NaAuTe (P63/mmc): theory against experiment

Volume: calculated: PET-OMat-S (machine-learned potential) 27.91 Å³/atom; r²SCAN+rVV10 25.74 Å³/atom; MACE-MPA-0 (machine-learned potential) 28.03 Å³/atom; PET-OMAD-S (machine-learned potential) 26.18 Å³/atom; PBE+D3(BJ) 25.14 Å³/atom; PET-MAD-S 1.6 (machine-learned potential) 26.81 Å³/atom; LDA 24.71 Å³/atom; HSEsol 25.86 Å³/atom; PBEsol 26.06 Å³/atom; optB88-vdW 27.58 Å³/atom; r2SCAN 26.65 Å³/atom; HSE06+D3 23.67 Å³/atom; PBE 27.79 Å³/atom; vdW-DF 28.25 Å³/atom | expt.: 25.54 Å³/atom (diffraction)
Lattice constant c: calculated: PBE 8.686 Å; r2SCAN 8.465 Å; PBEsol 8.403 Å | expt.: 8.483 Å (diffraction)
Lattice constant a: calculated: r2SCAN 4.662 Å; PBEsol 4.631 Å; PBE 4.701 Å | expt.: 4.567 Å (diffraction)